C4H5NO4Se (P-1)
functional: DD-RSH-CAM
calculated bandgap: 6.03 eV

Pd5P (C2/m), lattice fixed to that of Pd5As
functional: r²SCAN
calculated bandgap: 0.00 eV

K2FeO2F4 (C2/m)
functional: DD-r²SCANH
calculated bandgap: 3.88 eV

Ca2BO3F (R-3c)
functional: B3LYP
calculated bandgap: 5.38 eV

Ni7Zn3 (C2/m), (010)-layered antiferromagnetic order
functional: HSE06
calculated bandgap: 0.00 eV

GdAg2In (Fm-3m), strained +4.5% in shear between [110] and [001]
functional: vdW-DF-cx+U+SOC
calculated bandgap: 0.00 eV

La3Au2Sn4 (C2/m)
functional: r²SCAN+rVV10
calculated bandgap: 0.00 eV

CsNaTlBi (R3m)
functional: BEEF-vdW
calculated bandgap: 0.52 eV

Pd7Al (I4/mmm)
functional: HSE12
calculated bandgap: 0.00 eV

GeH3Cl (Cmc21)
functional: HSE06+D3
calculated bandgap: 6.15 eV

Bi2Te3-type In2Te3, strained +2.25% in shear between [1-100] and [11-20]
functional: r²SCAN+D3(BJ)
calculated bandgap: 0.00 eV
expt.: unstrained In2Te3 (α, F-43m): band gap = 1.2 eV (0 K)

YScOS2 (P4/nmm)
functional: HSE06
calculated bandgap: 0.64 eV

As2SnTeSe4 (P1)
functional: HSE06
calculated bandgap: 1.43 eV

CdI2-type MgI2
functional: LDA
calculated bandgap: 3.31 eV

MnB4 (Pnnm), -1.5% uniaxial deformation along [001]
functional: GGA-PBEsol
calculated bandgap: 0.00 eV

Fe3Pd4Si (I4/mmm)
functional: PBEsol+DMFT
remark: not the ground state
calculated bandgap: 0.00 eV

YScZn6 (P4/mmm)
functional: r²SCAN
calculated bandgap: 0.00 eV

Hf4CN (I41md)
functional: HSE06
calculated bandgap: 0.00 eV

ScTiP2 (R-3m), lattice fixed to that of ScHfP2
functional: PBEsol+DMFT
calculated bandgap: 0.00 eV

gamma-MgH2 (Pbcn), +0.8% uniaxial strain along [010]
functional: PBE0
calculated bandgap: 5.51 eV

hcp Fe (P63/mmc)
functional: WC
calculated bandgap: 0.00 eV
expt.: Fe (Im-3m): band gap = 0 eV (a metal, no gap)

AgPS (Pnma), +4.5% shear strain between [010] and [100]
functional: r²SCAN
calculated bandgap: 0.41 eV

Cu2CdSnS3Se (Cc)
functional: r²SCAN-L
calculated bandgap: 0.00 eV

CdGaAsSe (R3m)
functional: evGW@r²SCAN
calculated bandgap: 1.27 eV

Rb4TiVF10 (C2/m)
functional: HSE06
calculated bandgap: 1.14 eV

ZrVSi2O7 (C2), (001)-layered antiferromagnetic order
functional: mBEEF
calculated bandgap: 1.64 eV

IrPtNiGa (P4/nmm)
functional: HISS
remark: doubtful: it relaxed to a cell whose proportions differ from the given one's by over 8%
calculated bandgap: 0.00 eV

Pb2SnS2Te (P3m1)
functional: HSE06
calculated bandgap: 0.63 eV

Sc3Sn3Si2 (P-62m)
functional: LDA
calculated bandgap: 0.00 eV

RbKNaAs (P63mc)
functional: LC-ωPBE
calculated bandgap: 4.71 eV

Ba3CaO4 (Cmmm)
functional: LDA
calculated bandgap: 1.72 eV

AgAlS2 (P3m1), strained +4.5% in shear between [1-100] and [0001]
functional: LDA
calculated bandgap: 1.55 eV
expt.: unstrained AgAlS2 (I-42d): band gap = 3.19 eV (single crystal, 300 K, thermoreflectance)